Computed values

PBEsol predicts that Pd4Ni (I4/m, No. 87) has a volume of 13.8 Å³/atom.
EAM (force field) predicts that Ti2Co (I4/mmm, No. 139) has a volume of 15.4 Å³/atom. In experiments on Ti2Co (Fd-3m), the volume is 12.70 Å³/atom (diffraction).
r²SCAN gives Mg2Ir3Zn3 (Amm2) a volume of 14.9 Å³/atom.
PBEsol predicts that PuIn (P4/mmm, No. 123) has a volume of 23.8 Å³/atom.
PBEsol predicts that Ni2GaP (P21/c, No. 14) has a volume of 12.2 Å³/atom.
PBEsol predicts that ordered Ta2.5Nb0.5Si2 (P4/m, No. 83) has a volume of 15.5 Å³/atom.
PBEsol gives Ti2Pd2InBi (I-42d) a volume of 19.9 Å³/atom.
CHGNet 0.3.0 (machine-learned potential) gives gallium monoarsenide (P42/mnm, No. 136) a volume of 25.0 Å³/atom. Experimentally, GaAs (F-43m) has a volume of 22.59 Å³/atom (diffraction).
PBEsol gives HfTi2N2 (Immm, No. 71) a volume of 12.1 Å³/atom.
r²SCAN gives ordered FeTe0.25Se0.75S (Cm, No. 8) a volume of 15.7 Å³/atom.
r²SCAN gives Ti2Ta2C3 (P-1) a volume of 12.0 Å³/atom.
PBEsol gives SrLa7 (Immm, No. 71) a volume of 36.1 Å³/atom.